[PET-OMat-S (machine-learned potential)] ordered GeS₀.₃₇₅Se₀.₁₂₅Te₀.₅ (R3̄m, no. 166) (remark: without LO-TO splitting): ω_max(Γ) = 170 cm-1
[DFT (r2SCAN)] chalcopyrite copper aluminum selenide: Voigt–Reuss–Hill shear modulus = 31.48 GPa, Young's modulus E in the Hill approximation = 82.40 GPa, C11 = 97.24 GPa, C12 = 56.82 GPa, C13 = 59.50 GPa, C33 = 100.3 GPa
[HSE12s] Hf₂CuNi (Amm2, no. 38), in the unit cell of Hf₂PtNi: D(E) averaged from about 0.2 eV below to about 0.2 eV above EF = 0.780 states/eV per atom, average band velocity magnitude at EF = 2.658 10⁵ m/s
[DFT (PBEsol)] Cu₈Ga (I4/mmm, no. 139): C33 = 197.3 GPa, C44 = 83.18 GPa, Hill-averaged Poisson ratio = 0.352, polycrystalline longitudinal sound velocity = 5.025 km s⁻¹, transverse sound velocity vt of the polycrystalline aggregate = 2.399 km s⁻¹, Debye temperature ΘD from the average sound velocity = 354.6 K
[r²SCAN+SOC] Cu2ZnY2Se5 (Cm): computed energy band gap = 1.4 eV
[PET-MAD-S 1.6 (machine-learned potential)] ScGa₅N₆ (P3m1, no. 156): min. optical phonon freq. at Γ (imag. as negative) = 60.27 cm-1, average κL at 300 K = 84.47 W/mK, phonon thermal conductivity κph in the plane normal to c at 300 K = 99.47 W/mK, lattice thermal conductivity parallel to c (300 K) = 54.48 W/mK, mean κ_lat of the monoisotopic crystal at T = 300 K = 95.29 W/mK
[DFT-LDA] NbNi₄Ga (C2/m, no. 12), biaxially strained by +1% in the (010) plane: D(E) averaged from about 0.2 eV below to about 0.2 eV above EF = 0.724 states/eV per atom
[HISS+SOC] VW (Fd3̄m, no. 227): min. optical phonon freq. at Γ (imag. as negative) = 192.7 cm-1
[DFT (r2SCAN)] wurtz-stannite MgCu₂SiS₄, (010) in-plane biaxial strain of -3.6%, no out-of-plane cell relaxation: min. optical phonon freq. at Γ (imag. as negative) = 52.23 cm-1, one-third of the trace of the high-frequency dielectric tensor = 6.179, long-wavelength index of refraction (isotropic average) = 2.486
[N12] MgIn₈ (I4/mmm, no. 139): volume = 25 Å³/atom
[RPA@r²SCAN] TiVMoCo (F-43m): formation energy = -0.2 eV/atom
[DFT (r2SCAN)] KRhF₆ (R3̄, no. 148), pressure: 10 GPa: lattice parameter a = 6.908 Å, cell length c = 6.664 Å, crystal density = 4.630 g cm⁻³, average nearest-neighbor distance = 1.949 Å, shortest bond length from Rh to its first coordination sphere = 1.854 Å, d_max from Rh to its first coordination shell = 1.854 Å; vs expt.: KRhF6 (R-3) at ambient pressure: a = 7.46 Å (powder XRD)
[r²SCAN+SOC] AlLaCu (P4/nmm, no. 129): formation energy = -0.4 eV/atom
[DFT (PBEsol)] ordered Ba₀.₅Sr₀.₅GaAl (P4mm, no. 99): volume = 26 Å³/atom
[hybrid DFT (HSE06)] WCoIr (Imm2, no. 44) (remark: doubtful: it relaxed to a cell whose proportions differ from the given one's by over 8%): min. optical phonon freq. at Γ (imag. as negative) = 124.5 cm-1
[DFT (r2SCAN)] NbGa (Cmcm, no. 63): D(E) averaged from about 0.2 eV below to about 0.2 eV above EF = 0.248 states/eV per atom, average band velocity magnitude at EF = 4.595 10⁵ m/s
[DFT (r2SCAN)] MgZn2In2O6 (R3m), +1% biaxial strain in the (11-20) plane: static dielectric constant ε0 = 12
[hybrid DFT (HSE06)] fluorite-type PtSn2 (Fm-3m): min. optical phonon freq. at Γ (imag. as negative) = 130.7 cm-1
[r²SCAN+rVV10] NiSnO3 (R-3), -2.25% uniaxial strain along [11-20], other dimensions held: magnetic moment per atom = 0.4 μB per atom
[PET-OMAD-S (machine-learned potential)] HfRuC (P6̄2m, no. 189): min. optical phonon freq. at Γ (imag. as negative) = 130.3 cm-1
[RS-DDH] GeSi5N8 (F-43m): computed smallest direct gap = 5.242 eV
[rVV10] ZrAs₂O₆F₂ (P3̄m1, no. 164): formation energy = -2.1 eV/atom
[HSEsol] Ti₆GeSi₂ (P6̄2m, no. 189): computed energy band gap = 0.0 eV
[MS1] Sr₂BaAl (P4mm, no. 99): D(E) averaged from about 0.2 eV below to about 0.2 eV above EF = 0.694 states/eV per atom, average band velocity magnitude at EF = 3.409 10⁵ m/s
[PET-OMAD-S (machine-learned potential)] Ag₄CaSb₂ (R3̄m, no. 166): bulk modulus K = 61 GPa
[rev-vdW-DF2] alpha-zirconium chloronitride: min. optical phonon freq. at Γ (imag. as negative) = 79.57 cm-1, average κL at 300 K = 11.39 W/mK, mean κ_lat of the monoisotopic crystal at T = 300 K = 11.69 W/mK
[MS-PBEl] Ag2In2SeSTe2 (P1): volume = 30 Å³/atom
[GW (G₀W₀@r²SCAN)] GaAl2Sb3 (I-4m2), at 0.5 GPa: computed energy band gap = 1.5 eV
[PET-OMAD-S (machine-learned potential)] Sc3AgIr2 (P-3m1): formation energy = -0.8 eV/atom
[MACE-MPA-0 (machine-learned potential)] Sr₂Fe₂OS₂Cl₂ (I4/mmm, no. 139), +2% uniaxial deformation along [001], cell otherwise fixed (remark: without LO-TO splitting): ω_max(Γ) = 284 cm-1
[evGW0@r²SCAN] Zr₂PtNiGe₂ (R3m, no. 160): computed smallest direct gap = 1.575 eV
[PET-OMat-S (machine-learned potential)] Sc₂Ni₂Ga (Immm, no. 71) (remark: without LO-TO splitting): ω_max(Γ) = 267 cm-1